Calculations on the (11-20) face of Al₂NP (space group #156) (d_slab = 6.9 Å) with HSE06 yield a calculated bandgap energy of 2.4 eV.

With PBE0@PBE, we obtain for a sheet of ε-InSe (space group P-6m2) (1 layer) a calculated bandgap energy of 3.0 eV. When InSe (P-6m2) is measured, the optical gap is 1.9 eV (film, 2 layers, 300 K, photoluminescence).

With HSE06, we obtain for In₂Ga₄As₃P₃ (space group #8) a calculated bandgap energy of 1.3 eV.

With r²SCAN, we obtain for the (1 0 0) face of AgCuIn₂S₄ (space group #82) (d_slab = 8.4 Å) a calculated bandgap energy of 1.0 eV.

With rev-vdW-DF2, we obtain for YCl (space group R-3m) a calculated bandgap energy of 0.0 eV.

Calculations on LuScAl₂O₆ (space group #164) with PBE (remark: doubtful) yield a calculated bandgap energy of 3.8 eV.

Calculations on the (001) surface of AgAsO2 (space group C2) (6.3 Å film) with r²SCAN yield a calculated bandgap energy of 2.6 eV.

With HSE06, we obtain for an isolated sheet of ordered InTe₀.₅Se₀.₅ (space group #186) (1 layer thick) a calculated bandgap energy of 1.9 eV.

Calculations on the (1 1 0) face of K₆Cl₅Br (space group #10) (d_slab = 3.9 Å) with PBE+D3 yield a calculated bandgap energy of 3.7 eV.

With HSE06@PBE, we obtain for the (001) surface of GeSi2 (space group C2/c) (12.9 Å film, hydrogen-capped) a calculated bandgap energy of 1.3 eV.

With WC, we obtain for CoAgSn₂ (space group #31) a calculated bandgap energy of 0.0 eV.

With HSE06@PBE, we obtain for InAl₂B₃N₆ (space group #8) a calculated bandgap energy of 3.8 eV.

Calculations on an isolated sheet of ordered Mg₀.₅Cd₀.₅Cl₂ (space group #12) (2 monolayers) with optB86b-vdW yield a calculated bandgap energy of 4.0 eV.

Calculations on ordered In₀.₇₅Al₀.₂₅N (space group #6) with HSE06 yield a calculated bandgap energy of 1.4 eV.

Calculations on Nb₃NiZn (space group #107) with PBE yield a calculated bandgap energy of 0.0 eV.

With PBE0, we obtain for ordered BaSe₁.₅S₀.₅ (space group #7) a calculated bandgap energy of 2.4 eV.